{"compound": "BaLi₂SiS₃Se", "space_group": "P1, triclinic", "method": "r2SCAN", "mean atomic volume [A^3/atom]": 22.7}
{"compound": "Sc₃InN₄", "space_group": "Pm3̄m, cubic", "system": "+1% biaxial strain in the (001) plane", "method": "PBEsol", "ρ [g/cm3]": 5.409, "average distance from each atom to its closest neighbor [angstrom]": 2.248, "distance from nitrogen to the closest atom in its first coordination shell [angstrom]": 2.248, "longest N bond length in the first coordination shell [angstrom]": 2.285, "relative change in the (001) interplanar spacing [%]": -0.628}
{"compound": "Zr12AlGaO2", "space_group": "R-3", "system": "+1.5% biaxial strain in the (0001) plane", "method": "SevenNet-l3i5 (machine-learned potential)", "mean atomic volume [A^3/atom]": 20.4}
{"compound": "Cu₂SiSe₃", "space_group": "Cc, monoclinic", "system": "+1.5% biaxial strain in the (100) plane", "method": "PBEsol", "mean atomic volume [A^3/atom]": 20.7}
{"compound": "Ta2MoPt", "space_group": "P4/mmm", "method": "PBEsol", "mean atomic volume [A^3/atom]": 16.4}
{"compound": "CsTlIn₂ICl₃", "space_group": "Cm, monoclinic", "method": "PBEsol", "formation energy [eV per atom]": -1.05}
{"compound": "WPd₂Ag", "space_group": "P4/mmm, tetragonal", "system": "at 16 GPa", "method": "HSEsol", "calculated band gap [eV]": 0.00}
{"compound": "Ru4AuGa5", "space_group": "P4/mmm", "method": "AM05", "D(E) averaged from about 0.2 eV below to about 0.2 eV above EF [states/eV per atom]": 0.575}
{"compound": "Co₃Si", "space_group": "P6₃/mmc, hexagonal", "system": "+3% uniaxial strain along [0001]", "method": "PBEsol", "D(E) averaged from about 0.2 eV below to about 0.2 eV above EF [states/eV per atom]": 1.165, "total energy per atom referenced to zero strain [meV/atom]": 12.07, "σ_uniaxial (tensile > 0) [GPa]": 12.53}
{"compound": "Lu4PdPtAl2", "space_group": "Pmm2", "method": "r2SCAN-L", "remark": "doubtful: it includes the strain energy of another functional's geometry", "formation energy [eV per atom]": -0.74}
{"compound": "ZrAuSn", "space_group": "Pnma, orthorhombic", "method": "PBEsol", "mean atomic volume [A^3/atom]": 20.2}
{"compound": "K₂In₂S₃Te", "space_group": "C2, monoclinic", "system": "+1% biaxial strain in the (010) plane", "method": "r2SCAN", "total energy per atom referenced to zero strain [meV/atom]": 0.733, "direction-averaged in-plane stress σip (positive for tension) [GPa]": 0.401}
{"compound": "TaNbI₆Br₂", "space_group": "C2, monoclinic", "system": "+0.75% uniaxial strain along [010]", "method": "LDA", "remark": "doubtful: the gap is so narrow that the bands may be inverted", "conduction-band effective mass [m_0]": 1.53}
{"compound": "NbRuCo", "space_group": "P6₃/mmc, hexagonal", "method": "HSE06", "stiffness matrix element C33 [GPa]": 473.1, "stiffness matrix element C44 [GPa]": 98.68, "polycrystalline Poisson's ratio ν (Hill average)": 0.301, "polycrystalline longitudinal sound velocity [km/s]": 6.559, "polycrystalline shear wave velocity [km/s]": 3.502, "elastic-constant Debye temperature TD [K]": 490.5}
{"compound": "Ge₂TeS₃", "space_group": "C2, monoclinic", "method": "PBEsol", "calculated band gap [eV]": 1.28}
{"compound": "Tl₂AgRhCl₆", "space_group": "Fm3̄m, cubic", "method": "PET-OMAD-S (machine-learned potential)", "G_VRH [GPa]": 9.29, "modulus of elasticity (Hill average) [GPa]": 25.93, "stiffness matrix element C11 [GPa]": 66.63, "stiffness matrix element C12 [GPa]": 28.47, "stiffness matrix element C44 [GPa]": 5.48, "polycrystalline Poisson's ratio ν (Hill average)": 0.395}
{"compound": "BiScCl₆", "space_group": "R3̄, rhombohedral", "method": "r2SCAN", "hole eff. mass (directional harmonic avg.) [m_0]": 1.838, "G_VRH [GPa]": 16.46, "modulus of elasticity (Hill average) [GPa]": 40.32, "stiffness matrix element C11 [GPa]": 42.29, "stiffness matrix element C12 [GPa]": 8.12}
{"compound": "VFe4AlSi2", "space_group": "R3m", "system": "-0.8% uniaxial strain along [0001]", "method": "r2SCAN", "mean atomic volume [A^3/atom]": 10.7}
{"compound": "C₆HBr₂N₃O₆", "space_group": "C2, monoclinic", "system": "at 1.5 GPa", "method": "rVV10", "mean atomic volume [A^3/atom]": 12.8, "measured": "C6HBr2N3O6 (C2) at ambient pressure: volume = 14.61 Å³/atom (296 K, diffraction)"}
{"compound": "V₂ZrCo₃", "space_group": "P4/mmm, tetragonal", "method": "LDA", "formation energy [eV per atom]": -0.20}
{"compound": "In₃S₄", "space_group": "Cmmm, orthorhombic", "method": "PBEsol", "remark": "without LO-TO splitting", "top zone-centre optical mode [cm⁻¹]": 282}
{"compound": "Ta2Co12AlGa", "space_group": "I4/mmm", "method": "PBEsol", "cell length a [angstrom]": 5.097, "c-axis length [angstrom]": 13.92, "ρ [g/cm3]": 10.71, "average distance from each atom to its closest neighbor [angstrom]": 2.480}
{"compound": "ScAlN₂", "space_group": "C2/m, monoclinic", "method": "r2SCAN", "calculated band gap [eV]": 1.18}
{"compound": "hexagonal FeGe", "space_group": "P6/mmm", "method": "MACE-MPA-0 (machine-learned potential)", "mean atomic volume [A^3/atom]": 14.2, "measured": "FeGe (P213): volume = 12.89 Å³/atom (diffraction)"}
{"compound": "PdCrS₄", "space_group": "P2/m, monoclinic", "method": "vdW-DF-cx", "mean atomic volume [A^3/atom]": 16.8}
{"compound": "Ba₂Pt₄GeSb₃", "space_group": "P4̄m2, tetragonal", "system": "+2.4% biaxial strain in the (110) plane, other dimensions held", "method": "MACE-MPA-0 (machine-learned potential)", "total energy per atom referenced to zero strain [meV/atom]": 11.76, "direction-averaged in-plane stress σip (positive for tension) [GPa]": 2.992}
{"compound": "Si₅C₃", "space_group": "P4̄m2, tetragonal", "method": "TPSS", "remark": "doubtful: it includes the strain energy of another functional's geometry", "formation energy [eV per atom]": 0.79}
{"compound": "CaNi₂GeSi", "space_group": "P4/nmm, tetragonal", "method": "r2SCAN+rVV10", "D(E) averaged from about 0.2 eV below to about 0.2 eV above EF [states/eV per atom]": 0.492}
{"compound": "KLaTi2O6", "space_group": "Amm2", "system": "started as Amm2", "method": "MACE-MPA-0 (machine-learned potential)", "mean atomic volume [A^3/atom]": 12.3}
{"compound": "ZrTeSe₄", "space_group": "C2/m, monoclinic", "method": "PET-MAD-S 1.6+D3(BJ) (machine-learned potential)", "formation energy [eV per atom]": -0.78}
{"compound": "ZrTi2GeO8", "space_group": "Cm", "system": "at 10 GPa", "method": "PBEsol", "conduction-band effective mass [m_0]": 1.01}
{"compound": "SeS2", "space_group": "P63/mmc", "method": "SCAN", "calculated Eg^dir [eV]": 0.882}